Simulation summary

formula  space group  case  observed  theory  result
CoNiAl2  P2/m  -  -  MACE-MPA-0 (machine-learned potential)  lowest zone-centre optic mode frequency (negative when imaginary) 82.09 cm^-1
SiGe  Ama2  +1% [010] uniaxial strain  -  MACE-MPA-0 (machine-learned potential)  lowest zone-centre optic mode frequency (negative when imaginary) 83.17 cm^-1
SnV₃Nb₃Ge  Pmm2  -  -  PET-OMat-S (machine-learned potential)  lowest zone-centre optic mode frequency (negative when imaginary) 97.26 cm^-1
Hg₅S₄Se  Cm  -  -  Stillinger-Weber (force field)  lowest zone-centre optic mode frequency (negative when imaginary) 53.10 cm^-1
Ge3Si  P-6m2  -  -  DFT-LDA  lowest zone-centre optic mode frequency (negative when imaginary) 53.01 cm^-1
ZrSiS  P4/nmm  -0.8% uniaxial strain along [100]  -  DFT (PBE)  lowest zone-centre optic mode frequency (negative when imaginary) 127.7 cm^-1
NiCoFe₂B₄  Pm  -  -  PET-OMat-S (machine-learned potential)  lowest zone-centre optic mode frequency (negative when imaginary) 190.9 cm^-1
AlGa₂PAs₂  P3m1  -  -  MACE-MPA-0 (machine-learned potential)  lowest zone-centre optic mode frequency (negative when imaginary) 57.82 cm^-1
HfGeO₄  I4₁/a  +2.25% [110] uniaxial strain  -  DFT (PBE)  lowest zone-centre optic mode frequency (negative when imaginary) 128.8 cm^-1
Cu₂Co  Fm3̄m  -  -  DFT (PBE)  lowest zone-centre optic mode frequency (negative when imaginary) 165.5 cm^-1
Al₂ScRuO₆  R3  -  -  SevenNet-0 (machine-learned potential)  lowest zone-centre optic mode frequency (negative when imaginary) 153.8 cm^-1
NbRb₂Cl₆  Fm3̄m  -  -  DFT (PBEsol)  lowest zone-centre optic mode frequency (negative when imaginary) 39.12 cm^-1
SnGe₂SiO₈  Cmm2  -  -  MACE-MPA-0+D3(BJ) (machine-learned potential)  lowest zone-centre optic mode frequency (negative when imaginary) 148.4 cm^-1
vacancy-ordered double perovskite Rb2PtCl6  Fm-3m  -  refractive index 1.817 (powder, at 589 nm, grain immersion in white light)  DFT (PBEsol)  lowest zone-centre optic mode frequency (negative when imaginary) 48.63 cm^-1; average electronic part of the relative permittivity 3.355; direction-averaged n(0) 1.832; birefringence (n_e − n_o) 0.000
CuAuTe2  R-3m  -  -  PET-OMat-S (machine-learned potential)  lowest zone-centre optic mode frequency (negative when imaginary) -57.24 cm^-1
CaCl₂  Fm3̄m  -  -  DFT (PBEsol)  lowest zone-centre optic mode frequency (negative when imaginary) 159.4 cm^-1
Ta3SbS10  P4mm  -  -  PET-OMat-S (machine-learned potential)  lowest zone-centre optic mode frequency (negative when imaginary) -92.25 cm^-1
TiS₂  P3̄m1  -  -  PBE+D3(BJ)  lowest zone-centre optic mode frequency (negative when imaginary) 171.4 cm^-1
fluorite CaF₂  -  -  -  r2SCAN+rVV10  lowest zone-centre optic mode frequency (negative when imaginary) 272.4 cm^-1
In₄Se₃S  P3m1  -  -  PBE+D3(BJ)  lowest zone-centre optic mode frequency (negative when imaginary) 18.25 cm^-1
Mg₂PCl  P6̄m2  -  -  DFT (PBEsol)  lowest zone-centre optic mode frequency (negative when imaginary) 97.41 cm^-1
2H delafossite CuYO₂  -  3 GPa  -  DFT (PBE)  lowest zone-centre optic mode frequency (negative when imaginary) 33.63 cm^-1; average electronic part of the relative permittivity 4.919
InAlO3  P63/mmc  at 3 GPa  -  DFT (PBEsol)  lowest zone-centre optic mode frequency (negative when imaginary) 91.98 cm^-1
SnGeS₂  P4/mmm  -  -  PET-OMAD-S (machine-learned potential)  lowest zone-centre optic mode frequency (negative when imaginary) -139.6 cm^-1